[r²SCAN] MnAlSi (Cmcm, orthorhombic), spin polarisation off: volume = 12.4 Å3/atom
[r2SCAN+U+rVV10] CoHfSnO6 (P-31c, trigonal): volume = 10.9 Å3/atom
[r²SCAN] SnGeSi2 (P2/m): volume = 24.4 Å3/atom
[r²SCAN] Bi2IrO5 (C2/c, monoclinic): volume = 13.5 Å3/atom
[r²SCAN] Ce3EuErN5 (P-1, triclinic): volume = 15.9 Å3/atom
[HSEsol] RbPt2S3 (P-3m1, trigonal): volume = 24.0 Å3/atom
[r²SCAN] LiHf4As3 (P-31m, trigonal): volume = 17.9 Å3/atom
[r²SCAN] Hf2Re5Al3 (R-3m, rhombohedral): volume = 15.5 Å3/atom
[r²SCAN] Sr3WTe5 (P-1): volume = 34.7 Å3/atom
[r²SCAN] Cr2N (dichromium nitride) (Pnnm, orthorhombic): volume = 10.5 Å3/atom; vs lab value: Cr2N (P-31m): volume 9.97 Å³/atom (diffraction)
[r2SCAN+rVV10] NbPdS3 (Immm, orthorhombic): volume = 20.6 Å3/atom
[r2SCAN+rVV10] Co5Al2Te3 (P6_3/mmc, hexagonal): volume = 15.7 Å3/atom
[r²SCAN] MgMoCo (Ama2): volume = 16.2 Å3/atom
[r²SCAN] LiBe4In4Al5Si6N20 (Pc, monoclinic): volume = 10.2 Å3/atom
[r²SCAN] BaSrZrO4 (C2/m): volume = 16.2 Å3/atom
[r2SCAN+rVV10] InGa3Sb4 (P-43m, cubic): volume = 30.0 Å3/atom
[r2SCAN+rVV10] Al2WTe4 (P422, tetragonal): volume = 29.8 Å3/atom
[r²SCAN] HfZr2N4 (I-42d): volume = 11.0 Å3/atom
[r2SCAN+rVV10] AgCo2InTe6 (R-3m, rhombohedral): volume = 24.5 Å3/atom
[r²SCAN] Sc4ZrN2 (P6_3/mmc, hexagonal): volume = 17.1 Å3/atom
[HSE] Al4TaV3B2O16 (P2/m, monoclinic): volume = 9.2 Å3/atom
[r²SCAN] Ti4Mn2N (Fd-3m, cubic): volume = 13.6 Å3/atom
[r²SCAN] Ti2GeWN6 (Ibca, orthorhombic): volume = 10.5 Å3/atom
[r2SCANh] Cs3Bi2CuS5 (R3m, rhombohedral): volume = 29.1 Å3/atom